DFT results

Experiment gives Zn2SnO4 (inverse spinel, Fd-3m) a highest zone-centre phonon of 667 cm⁻¹ (ceramic, 300 K, Raman spectroscopy).
Task: estimate the DFT-r2SCAN result for Zn$_{2}$SnO$_{4}$ (#65) (remark: without LO-TO splitting).
Answer: highest Γ-point phonon frequency 660 cm^-1

Task: estimate the r²SCAN+U result for CaAgCoF6 (Cc) (remark: has imaginary modes; without LO-TO splitting).
Answer: highest Γ-point phonon frequency 487 cm^-1